Computed values

K₂O₂ (Cmce)
functional: r2SCAN+rVV10
lattice constant a: 6.662 Å
lattice constant b: 6.911 Å
lattice constant c: 6.399 Å
expt.: a = 6.736, b = 7.001, c = 6.479 Å (diffraction, on the paper's own axes)

FeSO4 (Pnma)
functional: BEEF-vdW
remark: in its own antiferromagnetic order
net moment: 0.0 μB/atom

Ga₄BaSe₇ (Pc)
functional: vdW-DF3-opt2
energy of formation: -0.9 eV/atom

rock-salt GdN
functional: r2SCAN+rVV10
volume: 15 Å³/atom
expt.: volume 15.62 Å³/atom (diffraction)